Simulation summary

| compound | symmetry | system | experiment | functional | remark | result |
|---|---|---|---|---|---|---|
| FeGeN2 | P63/mmc | - | - | HSE | - | lowest zone-centre optic mode frequency (negative when imaginary) 63.39 cm-1 |
| Sc3CuGa5 | P-62m | - | - | r²SCAN | - | volume 17.0 Å3/atom |
| TiPd7 | Fm-3m | - | - | PET-OMat-S (machine-learned potential) | - | ΔEf -0.34 eV/atom |
| MgAs2O6 | P-31m | -2.4% uniaxial strain along [11-20], other dimensions held | - | DD-r²SCANH | - | calculated smallest valence-to-conduction band gap at the same k-point 7.661 eV |
| Ga2GeSe | I-42d | - | - | MACE-MPA-0+D3(BJ) (machine-learned potential) | - | ΔEf -0.24 eV/atom |
| Pt2NiAl | P4/mmm | - | - | GGA-PBEsol | - | Debye temperature derived from elastic moduli 365.8 K |
| ordered Zn0.25Cd0.75S0.25Se0.25Te0.5 | Cm | - | - | Stillinger-Weber (force field) | - | bulk modulus K 54 GPa |
| half-Heusler ScAuSn | F-43m | - | a = 6.419 Å (diffraction) | r²SCAN | - | unit-cell parameter a 6.464 Å; mass density 8.867 g cm⁻³; avg. NN distance rNN 2.799 Å; mean nearest-neighbour (NN) distance of tin for a coordination number of 4 2.799 Å |
| Ti4CoPd | P4/mmm | - | - | r²SCAN | - | volume 15.2 Å3/atom |
| SnPS3 | R-3 | uniaxially strained by -1% along [11-20] | unstrained SnPS3 (monoclinic, second modification): density 3.57 g/cm³ (X-ray density) | r²SCAN+rVV10 | - | unit cell dimension c 19.21 Å; mass density 3.391 g cm⁻³; avg. NN distance rNN 2.197 Å; minimum first-shell coordination distance d_min of P 2.025 Å; longest P bond length in the first coordination shell 2.210 Å; average transverse strain 0.546 % |
| ZnCu2SnTe3Se | Cm | - | - | SevenNet-0 (machine-learned potential) | - | bulk modulus K 46 GPa |
| ZrSi2Ge | I4/mmm | lattice parameters set to ZrGa2Ge values | - | r²SCAN | - | mean density of states in a window of roughly ±0.2 eV centred on EF 0.501 states/eV per atom; avg. Fermi velocity vF 6.371 10⁵ m/s; ħω_p (directional average) 6.720 eV; in-plane Drude plasma frequency 7.036 eV; intraband plasma frequency ωp (E ∥ c) 6.038 eV; product of resistivity and electron mean free path, averaged over directions 8.995 10⁻¹⁶ Ω m² |
| ordered In0.5Al0.25Ga0.25S0.5Te0.5 | Pm | - | - | GGA-PBEsol | - | mass density 5.303 g cm⁻³; avg. NN distance rNN 2.547 Å; unit-cell parameter a 4.635 Å; unit cell dimension b 4.059 Å; unit cell dimension c 10.75 Å; lattice angle β of the conventional cell 90.96 degrees |
| Ba2PtAgN | P4/mmm | - | - | SevenNet-0 (machine-learned potential) | - | G_Hill 25.32 GPa; Young's modulus (Voigt–Reuss–Hill average) 68.41 GPa; elastic stiffness coefficient c11 75.28 GPa; elastic stiffness coefficient c12 41.61 GPa; elastic stiffness coefficient c13 60.59 GPa; elastic stiffness coefficient c33 373.9 GPa |
| YHTeSe | Pm | - | - | LDA | doubtful: it includes the strain energy of another functional's geometry | energy relative to the composition-weighted average of YHSe2 and YHTe2 in their P21/m forms 21.87 meV/atom |
| RbIO3 | R3m | - | - | r²SCAN | - | static εr 7.5 |